Li₂MgIn₃ in Pmma (wavelength: 200, thickness: 10) was studied in r²SCAN, from the optical spectrum, where its free-carrier plasma frequency ω_p equals 6.48 eV.
HgScO2 in R-3m was studied in r²SCAN+rVV10, from the optical spectrum, where its free-carrier plasma frequency ω_p equals 3.32 eV.
Y2SnTe5Se2 in Cmcm was studied in r²SCAN+rVV10, from the optical spectrum, where its free-carrier plasma frequency ω_p equals 5.83 eV.
Zn₂F₅ in Immm was studied in r²SCAN+rVV10, from the optical spectrum, where its free-carrier plasma frequency ω_p equals 2.57 eV.
V₃Si₂ in P4/mbm (wavelength: 633, thickness: 10) was studied in PBEsol, from the optical spectrum, where its free-carrier plasma frequency ω_p equals 3.35 eV.
Li₂Pt₃Al₆ in Immm was studied in r²SCAN, from the optical spectrum, where its free-carrier plasma frequency ω_p equals 6.82 eV.
ZrSiS in P4/nmm was studied in r²SCAN, from the optical spectrum, where its free-carrier plasma frequency ω_p equals 2.59 eV. As measured, it has a plasma energy of 3.17 eV (in the basal plane, 295 K, polarised reflectivity).
Rh₂AlSi in Fm-3m was studied in r²SCAN, from the optical spectrum, where its free-carrier plasma frequency ω_p equals 5.39 eV.
SrCu₂Si in P6₃/mmc was studied in r²SCAN, from the optical spectrum, where its free-carrier plasma frequency ω_p equals 5.06 eV.
LuPt2Si2 in I4/mmm was studied in r²SCAN, from the optical spectrum, where its free-carrier plasma frequency ω_p equals 5.18 eV.
Within r²SCAN+rVV10, from the optical spectrum, Pd5CdAs in P4/mmm is found to have a free-carrier plasma frequency ω_p of 4.90 eV.
Within r²SCAN, from the optical spectrum, Pt3Ga2Al3Si in I-4m2 is found to have a free-carrier plasma frequency ω_p of 7.06 eV.
ScHfN2 in I41/amd was studied in r²SCAN, from the optical spectrum, where its free-carrier plasma frequency ω_p equals 6.77 eV.
Within r²SCAN+rVV10, from the optical spectrum, BaBeAs2 in I4/mmm is found to have a free-carrier plasma frequency ω_p of 3.88 eV.
NaSb7Te2 in R-3m was studied in r²SCAN+rVV10, from the optical spectrum, where its free-carrier plasma frequency ω_p equals 1.55 eV.
CaAu₂ in Imma was studied in r²SCAN+rVV10, from the optical spectrum, where its free-carrier plasma frequency ω_p equals 5.37 eV.
MgCd₅Zn₂ in Amm2 was studied in r²SCAN, from the optical spectrum, where its free-carrier plasma frequency ω_p equals 6.81 eV.
LuY₂C₆ in I4/mmm was studied in r²SCAN, from the optical spectrum, where its free-carrier plasma frequency ω_p equals 7.03 eV.
Cu₃GaS₄ in I-42m was studied in r²SCAN, from the optical spectrum, where its free-carrier plasma frequency ω_p equals 3.59 eV.
Within r²SCAN, from the optical spectrum, Sc₂PtAu in P4/mmm is found to have a free-carrier plasma frequency ω_p of 6.52 eV.
Ba₂CaGa₆ in P6/mmm was studied in r²SCAN, from the optical spectrum, where its free-carrier plasma frequency ω_p equals 2.90 eV.
Within r²SCAN+rVV10, from the optical spectrum, Hf₄C₂NCl₂ in P-3m1 is found to have a free-carrier plasma frequency ω_p of 3.88 eV.
SrZnBi2 in I4/mmm was studied in r²SCAN, from the optical spectrum, where its free-carrier plasma frequency ω_p equals 4.08 eV.
Hf3Si2 in P4/mbm was studied in r²SCAN, from the optical spectrum, where its free-carrier plasma frequency ω_p equals 3.58 eV.
Within r²SCAN, from the optical spectrum, Li₆NiZn₂Si₃ in Imm2 is found to have a free-carrier plasma frequency ω_p of 5.06 eV.
Pd₂In₃ in P-3m1 was studied in r²SCAN, from the optical spectrum, where its free-carrier plasma frequency ω_p equals 5.81 eV.
CaNi₂Al₂ in I4/mmm (wavelength: 555, thickness: 10) was studied in PBEsol, from the optical spectrum, where its free-carrier plasma frequency ω_p equals 5.67 eV.
Within r²SCAN, from the optical spectrum, YCdSb in P4/nmm is found to have a free-carrier plasma frequency ω_p of 3.96 eV.
Within PBEsol, from the optical spectrum, PdAl₂ in Fm-3m (wavelength: 633, thickness: 10) is found to have a free-carrier plasma frequency ω_p of 8.37 eV.
θ-CuAl₂ in I4/mcm was studied in r²SCAN, from the optical spectrum, where its free-carrier plasma frequency ω_p equals 8.73 eV.
Within r²SCAN, from the optical spectrum, BaNb₇O₉ in P4/mmm is found to have a free-carrier plasma frequency ω_p of 2.96 eV.
Within PBE, from the optical spectrum, Na₃VPt₄ in I-43m (wavelength: 633, thickness: 10) is found to have a free-carrier plasma frequency ω_p of 2.59 eV.